Crystal & Symmetry & System & Theory & Remark & Result & experimental value \\
\hline
HfZrCN & #123 & - & AM05 & - & atomic volume 12.0 A^3/atom & - \\
ZnHgSSe & #156 & - & Stillinger-Weber (force field) & - & compression modulus 68 GPa & - \\
AuPd2In & P-3m1 & - & PBEsol & - & C33 279.3 GPa; C44 56.89 GPa; Drude plasma energy ħω_p averaged over directions 5.939 eV; ω$_{p}$ (basal plane) 6.002 eV; Drude plasma energy ħω_p along the c axis 5.811 eV; bulk resistivity × MFP, directional mean 10.97 10⁻¹⁶ Ω m² & - \\
Al$_{2}$PN & #115 & - & HSE06 & - & calculated energy band gap 0.00 eV & - \\
Al$_{4}$P$_{3}$N & #160 & - & PET-MAD-S 1.6 (machine-learned potential) & - & compression modulus 96 GPa & - \\
zincblende ZnSe & - & +2% axial strain in the [111] direction & PBE & - & atomic volume 24.5 A^3/atom & unstrained ZnSe (F-43m): volume 22.55 Å³/atom (diffraction) \\
wurtzite ZnS & P63mc & -3% uniaxial strain along [0001] & vdW-DF & - & hole conductivity effective mass (directional harmonic mean) 0.397 m₀; strain energy E$_{s}$ 5.437 meV atom⁻¹; uniaxial stress (tension positive) -2.924 GPa & unstrained ZnS (P63mc): hole mass 0.49 m_e (in the basal plane, top) \\
lonsdaleite Si & - & [1$\bar{1}$00], [11$\bar{2}$0] shear strain component = +1.5% & GFN1-xTB (tight binding) & - & strain energy E$_{s}$ 0.754 meV atom⁻¹; shear stress τ 0.731 GPa & - \\
NbTaC$_{2}$ & #187 & - & PET-MAD-S 1.6 (machine-learned potential) & - & lowest optical-branch frequency at the BZ center (negative for an imaginary mode) 188.5 1/cm & - \\
Al$_{2}$IrRh & #123 & - & PBE & - & Debye temperature Θ$_{D}$ from the average sound velocity 417.8 K & - \\
zinc-blende BP & F-43m & at 10 GPa & HSE06@PBE & - & calculated energy band gap 1.89 eV & BP (F-43m) at ambient pressure: band gap 2.0 eV (298 K) \\
L12 Ni$_{3}$Ge & - & pressure: 12 GPa & r2SCAN & doubtful & average DOS within approximately ±0.2 eV of the Fermi level 0.460 states/eV per atom & - \\